| compound | space group | system | method | remark | computed band-gap energy [eV] | expt. |
|---|---|---|---|---|---|---|
| Mn3 Nb2 Sn1 | R$\bar{3}$m | - | HSE06 | - | 0.00 | - |
| ordered Ga$_{0.75}$Al$_{0.25}$P$_{0.5}$As$_{0.5}$ | P3m1 | +1.6% uniaxial deformation along [1$\bar{1}$00] | HSE06 | - | 1.69 | - |
| BaLaRh2Ge2 | P4mm | - | BEEF-vdW | - | 0.00 | - |
| CdZn5Te6 | R3m | - | r2SCAN | - | 1.46 | - |
| tetragonal BaTiO3 | P4mm | -2.4% biaxial strain in the (110) plane | HISS+SOC | - | 4.01 | unstrained BaTiO3 (perovskite, P4mm): band gap = 3.3 eV (approximate) |
| GeN | Pnnm | - | HSE06 | - | 2.00 | - |
| ordered Sr$_{0.5}$Ca$_{1.5}$MgSe$_{3}$ | C2 | - | HSE06 | - | 3.25 | - |
| Br3 K2 Na1 | I4/mmm | with the lattice vectors of NaK$_{2}$Cl$_{3}$ | HSE06 | - | 5.83 | - |
| Ru1 W1 | R3 | - | vdW-DF3-opt2 | - | 0.00 | Ru1 W1 (phase not stated): band gap = 0 eV (a metal, no gap) |
| Ba1 Ga1 | Cmcm | - | HSE06 | - | 0.00 | - |
| BaYAgTe3 | Cmcm | - | SCAN+rVV10 | - | 1.04 | - |
| ordered Ta$_{0.5}$Nb$_{0.5}$Mo | Pm | - | revTPSS | - | 0.00 | - |
| zinc-blende AlN | - | - | QSGW | - | 5.75 | band gap = 5.34 eV (zincblende) |
| Cl6 N1 S2 Sb1 | Immm | pressurized to 0.5 GPa | LDA | - | 1.49 | - |
| SrCuSeF | P4/nmm | +2% uniaxial strain along [110], other dimensions held | HISS | - | 2.85 | SrCuSeF (P4/nmm): band gap = 2.8 eV (film, UV-vis-NIR optical transmission) |
| Br2 I4 In1 K2 Sc1 | P$\bar{1}$ | - | LDA | - | 1.65 | - |
| Na2PbSe2 | P-3m1 | - | PBEsol | - | 1.26 | - |
| t-Se | - | - | rev-vdW-DF2 | doubtful: two programs disagree under rev-vdW-DF2 | 0.45 | band gap = 1.8 eV (298 K) |
| As1 K1 Sn1 | R3m | - | HSE06 | - | 1.06 | As1 K1 Sn1 (P63mc): optical gap = 0.65 eV (from a Tauc plot for an indirect gap, at an unstated temperature, by diffuse reflectance) |
| Al1 Mo1 Ti2 | Fm$\bar{3}$m | with the lattice vectors of MoMn$_{2}$Al | r2SCAN | - | 0.00 | - |
| monoclinic Ag$_{2}$CO$_{3}$ | - | - | mBJ | - | 1.80 | band gap = 2.5 eV (monoclinic) |
| ordered Si$_{0.5}$Ge$_{0.5}$ | Imm2 | pressurized to 1.5 GPa | HSE06 | - | 0.56 | Si0.5Ge0.5 (alloy, amorphous): optical gap = 1.43 eV (film, hydrogenated a-Si,Ge:H, about 50 at.% Ge, magnetron sputtered, Tauc plot) |
| Ca1 Cd1 K2 Sb2 | P$\bar{4}$m2 | - | HSEsol | - | 1.24 | - |
| Cl1 I5 Ir1 P3 Rh2 | Cm | - | r²SCAN+rVV10 | doubtful: the gap is so narrow that the bands may be crossed or inverted | 0.14 | - |